Ge5Si3 (space group Cm, No. 8), -3% uniaxial strain parallel to [010]
functional: B3LYP
computed min. direct gap: 1.125 eV

Ge2SSe (space group P21/m, No. 11), -2.4% strain along the [100] axis, no transverse cell relaxation
functional: DFT (PBEsol)
computed min. direct gap: 0.908 eV
measured: unstrained Ge2SSe (alloy, Pnma): smallest direct gap = 1.38 eV (polarised absorption and photoreflectance)

AlBN2 (space group P3m1, No. 156)
functional: HSE06@PBE
computed min. direct gap: 6.270 eV

Cd2Zn2S3Se (space group R3m), +1.5% uniaxial strain along [0001]
functional: DFT (r2SCAN)
computed min. direct gap: 0.875 eV

Bi2Te2Se (space group R-3m, No. 166), under biaxial strain of -4.5% in the (0001) plane, other dimensions fixed
functional: LDA (VWN)
remark: doubtful: the gap is so narrow that the bands may be crossed or inverted
computed min. direct gap: 0.057 eV
measured: unstrained Bi2Te2Se (R-3m): band gap = 0.3 eV

Ag4Br3Cl (space group Pm-3m, No. 221), at the lattice parameters of Na4Br3Cl
functional: MS2
computed min. direct gap: 2.753 eV

W3MoS7Te, 2D sheet, in-plane strain: -1.2%, biaxial
functional: GFN1-xTB (tight binding)
computed min. direct gap: 2.000 eV

orthorhombic BTO, -1.6% equibiaxial strain in (001)
functional: PBE0
computed min. direct gap: 4.579 eV
measured: unstrained BaTiO3 (tetragonal, P4mm): smallest direct gap = 3.05 eV (single crystal, 298 K, from k^2 extrapolation, optical absorption edge)

CdZnS2 (space group P3m1, No. 156)
functional: HSE06@PBE
computed min. direct gap: 2.286 eV

molybdenum disulphide, 2D sheet, in-plane strain: -1.6%, biaxial
functional: revPBE
computed min. direct gap: 2.014 eV

Mg2CdZnS4 (space group I-42m), +2.4% biaxial strain in the (001) plane
functional: HSE06@PBE
computed min. direct gap: 3.118 eV

α-sodium metavanadate (space group C2/c, No. 15)
functional: hybrid DFT (HSE06)
computed min. direct gap: 4.842 eV
measured: band gap = 3.1 eV (powder, 295 K, diffuse reflectance)

Sr3V2O8 (space group R-3m), -1.2% uniaxial strain along [0001]
functional: hybrid DFT (HSE06)
computed min. direct gap: 5.445 eV
measured: unstrained Sr3V2O8 (rhombohedral, R-3m): optical gap = 3.85 eV (fundamental absorption boundary, optical absorption)

scandium tantalate (space group P-4m2, No. 115), pressurized to 4.5 GPa
functional: hybrid DFT (HSE06)
computed min. direct gap: 4.462 eV

CdZn7O8 (space group Amm2, No. 38), at the lattice parameters of MgZn7O8
functional: DFT (PBEsol)
computed min. direct gap: 0.418 eV

AlNbAs2I2, 2D sheet
functional: DFT (r2SCAN)
computed min. direct gap: 0.880 eV

ScIn2GaO6 (space group P-6m2), at 8 GPa
functional: GW (G0W0 from PBE)
computed min. direct gap: 3.405 eV

Zr2As3PS12 (space group Pm, No. 6), [001]–[010] shear strain: +2.25%
functional: DFT (PBEsol)
computed min. direct gap: 1.092 eV

orthorhombic Bi2Se3 (space group Pnma)
functional: HSE03
computed min. direct gap: 1.395 eV
measured: Bi2Se3 (tetradymite, R-3m): band gap = 0.27 eV (298 K)

BaMgSe2 (space group R-3m, No. 166), pressurized to 4 GPa
functional: HSE06@PBE
computed min. direct gap: 3.036 eV

SnSi2O6 (space group C2, No. 5)
functional: HSE06@PBE
computed min. direct gap: 5.430 eV

Zn4SnSiO8 (space group F-43m, No. 216)
functional: HSE06@PBE
computed min. direct gap: 3.306 eV

half-Heusler LiMgAs, +0.75% uniaxial strain parallel to [001]
functional: HSE06@PBE
computed min. direct gap: 2.312 eV

Mg2Zn2SeTe3 (space group Fmm2, No. 42), -1.5% uniaxial strain parallel to [100]
functional: DFT (PBEsol)
computed min. direct gap: 1.415 eV